[HSE06@PBE] Al3 Ga1 In2 N6 (P3m1, No. 156): calculated VBM–CBM gap = 2.09 eV
[HSEsol] tetragonal GeO2, +1.5% shear strain between [110] and [001]: calculated VBM–CBM gap = 3.04 eV; vs measured: unstrained GeO2 (rutile, P42/mnm): band gap = 4.68 eV
[B3LYP] Sc3AlN4 (P-43m), +0.75% uniaxial strain along [110]: calculated VBM–CBM gap = 4.09 eV
[PBE] In3GaP4 (P-4m2), +1.6% biaxial strain in the (001) plane: calculated VBM–CBM gap = 0.47 eV; vs measured: In0.75Ga0.25P (P63mc): band gap = 1.6 eV (nanostructure, 10 K, photoluminescence assigned to band-to-band emission)
[LDA (VWN)] Eu1 S2 Zn1 (R-3m, No. 166): calculated VBM–CBM gap = 0.00 eV
[r2SCANh] cubic BaTiO3 (Pm-3m, No. 221): calculated VBM–CBM gap = 2.88 eV; vs measured: band gap = 3.41 eV (thermal gap from high-temperature equilibrium conductivity (above 600 C), conductivity minimum vs PO2)
[TPSS] Ba4BiSb (I4mm), -3% biaxial strain in the (001) plane: calculated VBM–CBM gap = 0.00 eV
[HSE06@PBE] Cl2 N2 Pb2 Si1 (C2/m, No. 12): calculated VBM–CBM gap = 3.01 eV
[HSE06] C1 Nb2 Se1 (Imm2, No. 44): calculated VBM–CBM gap = 0.00 eV
[r2SCAN+D3(BJ)] F3 I1 Sn2 (Cmcm, No. 63), +1% uniaxial strain along [100]: calculated VBM–CBM gap = 2.70 eV
[PBEsol] Au4GaPb (R3): calculated VBM–CBM gap = 0.00 eV
[PBE+D3(BJ)] demicheleite-(Br) (BiSBr), +3.6% uniaxial strain along [010], other dimensions held: calculated VBM–CBM gap = 1.81 eV; vs measured: unstrained BiSBr (Pnma): optical gap = 1.96 eV (optical absorption)